Q: What does PBEsol give for NiPtCl6 (R-3)?
A: The net moment is 0.25 μB/atom.

Q: What does r2SCAN+D3(BJ) give for Lu2PbBr2 (R-3m)?
A: The lowest optical phonon at the zone centre (negative if imaginary) is 67.35 cm⁻¹.

Task: estimate the r2SCAN+D3(BJ) result for CaAl2O4 (P21/m).
Answer: calculated band gap 5.73 eV

Task: estimate the SCAN+rVV10 result for BeMg3Te4 (Cm) (-1.5% [010] uniaxial strain).
Answer: volume 30.1 Å³/atom

Q: What does PBEsol give for Ba2Ag2SeTeF2 (P4mm)?
A: The energy of formation is -2.02 eV/atom.

Task: estimate the HSE06 result for Te (P3121) (at 1 GPa).
Answer: calculated band gap 0.67 eV
Experimentally, Te (hexagonal, P3121) at ambient pressure has a band gap of 0.33 eV.

Task: estimate the r2SCAN result for Cs2Na2Mg4As3P (I4mm) (P = 2 GPa).
Answer: lowest optical phonon at the zone centre (negative if imaginary) 60.15 cm⁻¹, mean electronic relative permittivity 6.177 and long-wavelength refractive index (mean over directions) 2.485

Q: What does SevenNet-0+D3(BJ) (machine-learned potential) give for BSe (P-3m1) (remark: doubtful: it relaxed to a cell whose proportions differ from the given one's by over 8%)?
A: The lowest optical phonon at the zone centre (negative if imaginary) is 91.98 cm⁻¹.

Task: estimate the PET-MAD-S 1.6 (machine-learned potential) result for Nb3Mo5 (Cmmm).
Answer: bulk modulus 155 GPa

Task: estimate the HSE06 result for SrYScTe4 (P2/m) (+2.4% (001) biaxial strain).
Answer: volume 37.0 Å³/atom

Q: What does r2SCAN+SOC give for antiperovskite Sc3InN (Pm-3m)?
A: The density of states within about 0.2 eV of the Fermi level is 0.475 states/eV per atom.

Task: estimate the optB88-vdW result for STe2 (Fmmm).
Answer: shear modulus (Hill average) 17.73 GPa, Young's modulus (Hill average) 47.30 GPa, highest zone-centre vibration of the computed cell 196.2 cm⁻¹ and Poisson's ratio (Hill average) 0.334

Q: What does HSE06 give for HfTiMoCu (P4mm) (remark: without LO-TO splitting)?
A: The top optical phonon is 279 cm-1.

Task: estimate the PBEsol result for ZrTiGe2O8 (Immm).
Answer: mean electronic relative permittivity 5.446 and long-wavelength refractive index (mean over directions) 2.334

Task: estimate the HSE03+SOC result for Sr3Ca3CoCu2Al3 (Cm).
Answer: volume 31.2 Å³/atom

Q: What does OFR2 give for Rb2PdF3Br (Amm2)?
A: The volume is 21.9 Å³/atom.

Q: What does PBEsol give for GaAl5P5As (Cm) (P = 2 GPa)?
A: The static permittivity is 10.9.

Task: estimate the MACE-MPA-0 (machine-learned potential) result for CoCu5 (P4/mmm).
Answer: lowest optical phonon at the zone centre (negative if imaginary) 84.20 cm⁻¹

Q: What does PBEsol+SOC give for Si6MoWCo4 (I4/mmm)?
A: The density of states within about 0.4 eV of the Fermi level is 0.729 states/eV per atom.

Q: What does PBEsol give for Pb2TaO4 (I4/mmm) (P = 2 GPa) (remark: without LO-TO splitting)?
A: The top optical phonon is 585 cm-1.

Q: What does vdW-DF3-opt1 give for Sr2WCO6 (P-1) (remark: doubtful)?
A: The hole mass (harmonic mean over directions) is 0.324 m_e.

Task: estimate the HSE06 result for Ga4PAs3 (Amm2).
Answer: calculated smallest direct gap 1.656 eV
In the lab, Ga4PAs3 (alloy, F-43m) shows a band gap of 1.72 eV (film, photoluminescence).

Q: What does PBEsol give for MgZn2Se2Te (P3m1)?
A: The volume is 25.6 Å³/atom.

Task: estimate the HSE12s result for YMn2GeSi (I4mm).
Answer: calculated band gap 0.00 eV

Q: What does r2SCAN give for In2PAs (P3m1)?
A: The density is 5.141 g/cm³, the mean distance to the nearest neighbour is 2.588 Å, the lattice constant a is 4.239 Å, the lattice constant c is 13.93 Å and the mean distance from the As site to its 4 nearest neighbours is 2.625 Å.

Q: What does r2SCAN give for Hg3Be2Se5 (R3m)?
A: The volume is 24.3 Å³/atom.

Task: estimate the AM05 result for Cr2Ni (Fd-3m) (constrained to the Cr2Ir lattice).
Answer: density of states within about 0.2 eV of the Fermi level 1.061 states/eV per atom and largest spin moment on one atom 0.000 μB

Task: estimate the r2SCAN result for LiSr4B3N6 (Im-3m) (on the lattice of LiCa4B3N6).
Answer: calculated band gap 2.98 eV

Q: What does r2SCAN give for Y2PdAg (Amm2)?
A: The density of states within about 0.2 eV of the Fermi level is 0.604 states/eV per atom and the mean Fermi velocity is 4.477 10⁵ m/s.

Q: What does r2SCANh give for CdHg2Zn3S6 (P3m1)?
A: The calculated smallest direct gap is 1.256 eV.

Q: What does PET-MAD-S 1.6 (machine-learned potential) give for Na2YBiTe2Se2 (P2/m)?
A: The volume is 29.6 Å³/atom.

Q: What does r2SCAN+rVV10 give for TiSnTe4 (P3m1) (remark: without LO-TO splitting)?
A: The top optical phonon is 236 cm-1.